Calculated properties

bismuth oxyselenide in I4/mmm, no. 139, -1.5% uniaxial deformation along [100] / PBEsol+D3(BJ) / directionally averaged hole effective mass (harmonic mean): 0.454 m0; vs experimental value: unstrained Bi2O2Se (I4/mmm): hole mass 2.41 m_e (single crystal, longitudinal, ARPES)
Hg3Pb2S2Te3 in Cm, no. 8, same cell size and shape as Cd2Hg3S2Te3 / PBEsol (remark: doubtful: the gap is so narrow that the bands may be inverted) / directionally averaged hole effective mass (harmonic mean): 0.277 m0
Ag4SeF2 in I4/mmm / HLE17 / directionally averaged hole effective mass (harmonic mean): 1.181 m0
ordered Ga0.75Al0.25Se0.625S0.375 in P3m1, no. 156, (0001) biaxial strain, ε = +1.5% / rev-vdW-DF2 / directionally averaged hole effective mass (harmonic mean): 0.334 m0 / elastic strain energy: 3.551 meV per atom / mean biaxial stress (tension positive): 1.652 GPa
BiAs5Se6Te3 in P3m1, no. 156 / TM / directionally averaged hole effective mass (harmonic mean): 0.401 m0
C6Br3Cl3 in C2/c / rev-vdW-DF2 / directionally averaged hole effective mass (harmonic mean): 2.131 m0
n = 3 Ruddlesden–Popper Sr4Ti3O10, external pressure of 12 GPa / r²SCAN / directionally averaged hole effective mass (harmonic mean): 1.425 m0
MnSbS2Br in C2/m, no. 12 / PBEsol (remark: doubtful: the gap is so narrow that the bands may be inverted) / directionally averaged hole effective mass (harmonic mean): 0.721 m0
Hf2ZrSnS8 in P1, no. 1, external pressure of 1.5 GPa / rev-vdW-DF2 / directionally averaged hole effective mass (harmonic mean): 0.549 m0
C6H10Cl4N4Pt in P-1, no. 2, external pressure of 2 GPa / r2SCAN+rVV10 (remark: doubtful) / directionally averaged hole effective mass (harmonic mean): 3.233 m0
tetrachloromethane in I-42m, no. 121 / LDA / directionally averaged hole effective mass (harmonic mean): 1.488 m0
C8H10P2 in P21/c, no. 14 / rVV10 (remark: doubtful) / directionally averaged hole effective mass (harmonic mean): 3.448 m0
Y3ScO6 in R3, no. 146, -0.8% uniaxial deformation along [0001] / r²SCAN (remark: doubtful) / directionally averaged hole effective mass (harmonic mean): 2.578 m0
CaAl2Se2S2 in P-4, no. 81 / TASK / directionally averaged hole effective mass (harmonic mean): 1.618 m0
K2HgSiSe4 in I-42m, no. 121 / r²SCAN / directionally averaged hole effective mass (harmonic mean): 1.142 m0 / polycrystalline shear modulus in the Voigt-Reuss-Hill approximation: 12.36 GPa / polycrystalline Young's modulus (Hill): 31.79 GPa / second-order elastic constant C11: 40.59 GPa / second-order elastic constant C12: 14.51 GPa
BaSrCa2S8 in P422 / r²SCAN / directionally averaged hole effective mass (harmonic mean): 0.507 m0